compound; symmetry; case; observed; functional; remark; result
Ag5ZnIn; No. 123; Si substitutional on In, 1 in 4; -; r2SCAN+rVV10; -; substitution energy 1.1 eV
Sn2PtSe6; P-31m; -; -; vdW-DF2; -; "hole mass (harmonic mean over directions) 0.181 m_e; shear modulus (Hill average) 13.73 GPa; Young's modulus (Hill average) 35.05 GPa; elastic constant C11 90.27 GPa; elastic constant C12 20.91 GPa; elastic constant C13 12.89 GPa"
NaNiSO4F; No. 15; neutral F vacancy, 32-atom cell, from the pure elements; -; hybrid DFT (HSE06); "not the ground state; doubtful: it includes the strain energy of another functional's geometry"; defect formation energy 5.0 eV
RhSbS3; No. 11; 2D sheet, 2 layers; -; mTASK; -; electron affinity 4.4 eV
HfFe6Ge4Si2; No. 191; Zn substitutional on Fe, 1 in 18; -; DFT-PBEsol; doubtful; "density of states within about 0.4 eV of the Fermi level 0.805 states/eV per atom; spin polarisation near the Fermi level -7.97 %; net spin moment of the cell 2.97 μB; largest spin moment on one atom 1.716 μB"
Pd5Au2Cu; No. 55; neutral Pd vacancy (site 3 of 3), 32-atom cell; -; HISS; -; density of states within about 0.4 eV of the Fermi level 0.474 states/eV per atom
Fe5B2Si; No. 69; Pb substitutional on Fe (4-fold site), 1 in 20; -; DFT (r2SCAN); doubtful: it includes the strain energy of another functional's geometry; substitution energy 6.5 eV
RuNi2Al3; P-3m1; Si substituting for Al (next to 6 Ni and 2 Ru), 1 in 18; -; DFT-PBEsol; -; substitution energy 0.2 eV
YInSe3(010); No. 11; 4.1 Å film; -; DFT (r2SCAN); -; electron affinity 4.0 eV
half-Heusler TiNiSb(110); -; 8.3 Å film; -; DFT-PBEsol; -; surface energy 1.3 J/m2
Pb3Sn2S2Se3; No. 160; Bi substitutional on S (next to 6 Pb), 1 in 8; -; hybrid DFT (HSE06); doubtful; substitution energy 2.2 eV
Zr2Ir; I4/mcm; -; a = 6.51 Å (polycrystal, powder X-ray diffraction); DFT (r2SCAN); -; "lattice constant a 6.504 Å; lattice constant c 5.786 Å"